{"formula": "B2 calcium telluride", "experiment": "CaTe (Fm-3m): optical gap 4.1 eV", "xc": "hybrid DFT (HSE06)", "calculated band-gap energy [eV]": 0.37}
{"formula": "OH2Br2Cl2", "sg": "Cm", "xc": "optB86b-vdW", "E_form [eV per atom]": -0.49}
{"formula": "potassium disulfide", "sg": "P-62m", "xc": "DD-r²SCANH", "calculated band-gap energy [eV]": 4.02}
{"formula": "Ba2FeO3", "sg": "P21/c", "xc": "hybrid DFT (HSE06)", "E_form [eV per atom]": -2.31}
{"formula": "elpasolite Cs2KBiF6", "xc": "DFT (r2SCAN)", "mass density [g/cc]": 4.73, "E_hull (compound itself excluded from the hull) [meV atom⁻¹]": -13, "cohesive energy of the solid [eV per atom]": 3.83}
{"formula": "Ti4TaTc4", "sg": "I4mm", "xc": "r²SCAN+rVV10", "magnetic moment per atom [Bohr magnetons per atom]": 0.00}
{"formula": "LuAuTe2", "sg": "P3m1", "xc": "hybrid DFT (HSE06)", "calculated band-gap energy [eV]": 1.31}
{"formula": "Rb2LuYO4", "sg": "P-3m1", "xc": "DFT (r2SCAN)", "average volume per atom [Å³ per atom]": 16.6}
{"formula": "KFe2O4", "sg": "R-3", "xc": "DFT (r2SCAN)", "E_form [eV per atom]": -1.59}
{"formula": "NaLi2Au4", "sg": "I4/mmm", "xc": "DFT (r2SCAN)", "E_form [eV per atom]": -0.38}
{"formula": "Eu3BrCl5", "sg": "P3m1", "xc": "r²SCAN+U, with Eu²⁺ and U = 5 eV", "r2SCAN+U energy of the lowest unoccupied 4f state [eV]": 11.8, "energy position of the topmost occupied 4f state from r²SCAN+U [eV]": 1.5}
{"formula": "V3O2F4", "sg": "P42/mnm", "xc": "DFT (r2SCAN)", "magnetic moment per atom [Bohr magnetons per atom]": 0.00}